DFT results

We ran DFT (r2SCAN) on K2ClI (space group P4/mmm) (remark: without LO-TO splitting) and found that its highest zone-center phonon frequency is 154 cm-1.

We ran PBE+D3(BJ) on AlB2As3 (space group P-3m1) (at 1.5 GPa) and found that its change in volume is -2.173 %.

We ran DFT-PBEsol on Ta5Ti3C4 (space group P3m1) (-1.5% strain applied along the [0001] axis) and found that its computed band gap is 0.00 eV.

When La2Lu2Ge3 (space group P-6m2) (at 1.5 GPa) is calculated with DFT-PBE, the volume is 30.8 Å³/atom.

When HfSSe (space group P3m1) (+1.5% strain applied along the [0001] axis) is calculated with PBE+D3(BJ), the energy relative to the unstrained cell is 0.549 meV/atom and the uniaxial stress, positive in tension is 0.582 GPa.

We ran DFT-PBE on lithium antimonide (space group P4/mmm) and found that its computed band gap is 0.00 eV. In experiments on Li3Sb (α, Na3As type, P63/mmc), the band gap is 1.0 eV (thermal gap, approximate).

When Al2GaScN4 (space group P-42m) is calculated with PET-OMAD-S (machine-learned potential), the formation energy is -1.26 eV/atom.

We ran DFT-PBE on orthorhombic tridymite (silicon dioxide) (space group C222_1) (-1% strain applied along the [010] axis) and found that its lattice constant a is 5.044 Å, its lattice constant b is 8.834 Å, its lattice constant c is 8.402 Å, its density is 2.132 g/cm³, its mean distance to the nearest neighbour is 1.620 Å and its shortest distance from Si to its first shell of neighbours is 1.615 Å. Experiment gives SiO2 (C2221) a = 5.034, b = 8.755, c = 8.212 Å (diffraction, on the paper's own axes). Experiment gives unstrained SiO2 (α-tridymite, C2221) a density of 2.26 g/cm³ (natural mineral).